At the GFN1-xTB (tight binding) level, an isolated sheet of MoSe2 (remark: without LO-TO splitting) shows a highest zone-center phonon of 302 cm⁻¹.
At the DFT-PBE level, NiFe [I41/amd] shows a density of states within about 0.2 eV of the Fermi level of 0.990 states/eV per atom, a mean Fermi velocity of 2.615 10⁵ m/s, a spin polarisation near the Fermi level of -64.76 % and a largest spin moment on one atom of 2.566 μB. In the lab, NiFe (alloy, Fm-3m) shows an ordered moment of 2.6 μB (for Fe, neutron diffuse scattering).
According to DFT-PBE, orthorhombic GePbCSn [Pmm2] has a transverse speed of sound in a polycrystal of 1.634 km/s and an elastic Debye temperature of 188.3 K.
According to DFT-PBEsol, tetragonal PbSnHf2O6 [P4/mmm] has a lowest optical phonon at the zone centre (negative if imaginary) of -152.3 cm⁻¹.
At the PBE0 level, orthorhombic SrCa2MgGe2 [Pmn21] (remark: doubtful: the step to a band edge, which was taken from another method's bands, may not hold here) shows a calculated band gap of 0.98 eV.
At the DFT-PBE level, tetragonal MoN [I4/mmm] shows a mean Fermi velocity of 4.879 10⁵ m/s.
According to DFT-PBEsol, RbAu3NI [P3m1] has a lattice constant a of 5.684 Å, a lattice constant c of 6.076 Å, a density of 7.984 g/cm³ and a mean distance to the nearest neighbour of 2.398 Å.
At the DFT-r2SCAN level, orthorhombic AlPb2NbO6 [Pmm2] (keeping the ScPb2NbO6 lattice) shows a mean distance to the nearest neighbour of 2.016 Å and a mean distance from the Al site to its 6 nearest neighbours of 2.073 Å.
At the r2SCAN+rVV10 level, tetragonal CaAl2HfO6 [P4/mmm] shows a calculated smallest direct gap of 3.376 eV.
According to DFT-PBE, CuAu-ordered InGaP2 [P-4m2] (+2% biaxial strain in the (001) plane) has a lowest optical phonon at the zone centre (negative if imaginary) of 81.67 cm⁻¹.
At the DFT-r2SCAN level, orthorhombic GaBN2 [Pmm2] (remark: doubtful) shows a hole mass (harmonic mean over directions) of 0.707 m_e.
According to DFT-PBE, Al4AsSb3 [Cm] (+0.75% biaxial strain in the (010) plane) has a hole mass (harmonic mean over directions) of 0.167 m_e, an energy relative to the unstrained cell of 1.145 meV/atom and a mean in-plane stress, positive in tension of 0.838 GPa.
According to DFT-PBE, CoNi4Si10 [R-3m] (-1.5% uniaxial strain along [0001]) has a mean transverse strain of 0.393 %.
According to PET-OMAD-S (machine-learned potential), monoclinic Ge2Si [C2/m] ((010)-plane biaxial strain: +1%, cell clamped out of plane) has an energy relative to the unstrained cell of 2.336 meV/atom and a mean in-plane stress, positive in tension of 1.681 GPa.
At the r2SCAN+rVV10 level, trigonal NbMo3S4Se4 [P3m1] (under biaxial strain of +4.5% in the (0001) plane) shows a density of states within about 0.4 eV of the Fermi level of 0.233 states/eV per atom.
According to DFT-PBEsol, monoclinic YIn2N3 [C2/c] (under biaxial strain of -4.5% in the (001) plane) has a volume of 12.3 Å³ per atom.
At the HSE06@PBE level, tetragonal ZrSi5N8 [I-4] (+1.6% uniaxial strain parallel to [100]) shows a calculated band gap of 4.34 eV.
At the DFT-PBE level, monoclinic LiNiP2 [P21/c] shows a volume of 14.1 Å³ per atom.
At the PET-OMat-S (machine-learned potential) level, TiTaN2 [P4/mmm] (+2% biaxial strain in the (001) plane) shows an energy relative to the unstrained cell of 16.15 meV/atom and a mean in-plane stress, positive in tension of 12.19 GPa.
At the DFT-PBE level, orthorhombic Hf2ZrTiO8 [Amm2] shows a lattice constant a of 3.570 Å, a lattice constant b of 7.104 Å, a lattice constant c of 10.54 Å, a density of 7.754 g/cm³ and a mean distance to the nearest neighbour of 2.007 Å.
At the DFT (LDA) level, tetragonal Sc4YN5 [I4/mmm] (under uniaxial strain of +1% in the [001] direction, other dimensions fixed) shows a density of states within about 0.2 eV of the Fermi level of 0.030 states/eV per atom.
At the PET-OMat-S (machine-learned potential) level, monoclinic PtCu4Al5 [C2/m] (remark: without LO-TO splitting) shows a highest zone-center phonon of 369 cm⁻¹.
According to DFT-PBE, tetragonal HfZrO4 [I41/a] (remark: doubtful: it includes the strain energy of another functional's geometry) has an energy relative to the Pmmn structure of -0.87 meV/atom.
According to CHGNet 0.3.0 (machine-learned potential), YNbPtZn [Pm] (-1% biaxial strain in the (001) plane) (remark: doubtful: it relaxed to a cell whose proportions differ from the given one's by over 8%) has a volume of 19.6 Å³ per atom.